Simulation summary

YAgAl (space group P-6m2), (11-20) surface, 6.9 Å film by r²SCAN (remark: doubtful: the cells may differ in a second way, such as a distortion that only some of them made, so their differences needn't come from the stated change) -> film thickness (nucleus to nucleus) 4.696 Å
In₆BiSb₂Se₃ (space group C2/m) by HSE12s+SOC -> theoretical band gap 0.00 eV
NaLi₃C₂O₆ (space group P3̄m1) by GGA-PBEsol (remark: doubtful: the cell and its end members may not have kept one structure) -> ΔE_mix vs. P63/mmc Na₂CO₃ and P63/mmc Li₂CO₃ 35.80 meV atom⁻¹
trirutile magnesium tantalate by HSE -> theoretical width of the largest electronic gap close to EF 4.441 eV, theoretical electronic gap between occupied and empty levels 4.441 eV; vs observed: band gap = 4.28 eV (absorption edge in optical transmission)
LiSb₃O₄Cl₂(110) slab (space group Amm2), slab thickness = 3.7 Å by HISS -> electron affinity (EA) 2.13 eV
Ca₂CdI₆ (space group C2/m), neutral Ca vacancy (V_Ca), 27 atoms per supercell, pure elements as reference by MACE-MPA-0+D3(BJ) (machine-learned potential) -> defect formation energy 6.33 eV
TiTaSn₄ (space group I4/mcm) by PBEsol+DMFT -> max. long-lived d moment (PM state) 0.257 Bohr magnetons, highest instantaneous on-site magnetic moment of the d electrons 1.625 Bohr magnetons
Hf₂ZrNi₂Si₃ (space group C2/m), Ag dopant on a Ni site (Ag_Ni) (site 1 of 2), 1 in every 12 substituted by GGA-PBEsol -> density of states within about 0.4 eV of the Fermi energy 0.515 states/eV per atom
Sr₂NiO₃Cl, film, in (100) orientation,, around 8 angstroms thick, outermost nickel swapped out for vanadium by DFT-LDA -> ionization energy 3.37 eV
Ba₄Hf₃TiO₁₂ (space group Amm2), neutral O vacancy (V_O) (site 1 of 5), periodic cell with 40 atoms by GGA-PBEsol -> theoretical width of the largest electronic gap close to EF 2.092 eV, theoretical electronic gap between occupied and empty levels 0.000 eV
Y₃Ag₈(110) slab (space group C2/m), slab thickness = 7.6 Å by MS0 (remark: doubtful: the cells may differ in a second way, such as a distortion that only some of them made, so their differences needn't come from the stated change) -> density of states within about 0.2 eV of the Fermi energy 0.578 states/eV per atom
YIrGa(001) slab (space group Pnma), slab thickness = 7.7 Å by SCAN+rVV10 (remark: doubtful: it includes the strain energy of another functional's geometry) -> γ_surf 1.83 J m-2
TaPd₂(100) slab (space group Immm), slab thickness = 5.7 Å by GGA-PBEsol -> γ_surf 2.57 J m-2
Ti₂Cr₂CN₃ (space group R3̄m) by GGA-PBEsol -> lattice constant a 2.943 Å, lattice parameter c 28.21 Å, ρ 5.976 g/cm3, average nearest-neighbor distance 2.057 Å, minimum distance between any two atoms 2.018 Å
Co2FeSi (space group Fm-3m), Cu substituting for Co, 1 in 16 by HSEsol -> density of states within about 0.4 eV of the Fermi energy 0.162 states/eV per atom, spin polarization near the Fermi level 38.44 %, total spin magnetic moment of the cell 46.08 Bohr magnetons, maximum atom-resolved spin moment 3.292 Bohr magnetons
Zn₈S₅SeTe₂ (space group P3m1), neutral Zn vacancy (V_Zn) (site 3 of 8), 48 atoms per supercell, pure elements as reference by GGA-PBEsol -> defect formation energy 2.78 eV
SrCaInN(001) slab (space group Cmcm), slab thickness = 9.9 Å by r²SCAN -> electron work function 3.19 eV
RuCu₂O₅ (space group C2/m), neutral Cu vacancy (V_Cu) (5-fold site), periodic cell with 32 atoms by r2SCAN+SOC -> density of states within about 0.4 eV of the Fermi energy 0.547 states/eV per atom
MnAl2Ge (space group Cmcm), (001) surface, 7.9 Å film by GGA-PBEsol -> average nearest-neighbor distance 2.456 Å, film thickness (nucleus to nucleus) 6.416 Å, minimum distance between any two atoms 2.389 Å
CaLa₉Y₂ (space group P4/mmm), neutral native Ca interstitial (Caᵢ), 24 atoms per supercell, pure elements as reference by GGA-PBEsol -> defect formation energy 1.29 eV
TiCoAl₂ (space group P4/mmm), neutral Co on the Ti site (Co_Ti), 32 atoms per supercell, pure elements as reference by r²SCAN -> defect formation energy 0.45 eV
Zr₄Ni₃PdBi₄ (space group Fmm2) by r2SCAN+D3(BJ) (remark: doubtful: the cell and its end members may not have kept one structure) -> ΔE_mix vs. Pmma ZrNiBi and Pmma ZrPdBi 13.70 meV atom⁻¹
WPtNi (space group I4mm) by MACE-MPA-0 (machine-learned potential) -> arithmetic mean of the Voigt and Reuss shear moduli 91.23 GPa, Hill Young's modulus EH 243.3 GPa, C11 408.6 GPa, C12 173.8 GPa, C13 192.9 GPa, C33 282.0 GPa
Pd₂Ge (space group I4/mmm), Zn dopant on a Ge site (Zn_Ge), 1 in every 8 substituted by HISS -> density of states within about 0.4 eV of the Fermi energy 0.329 states/eV per atom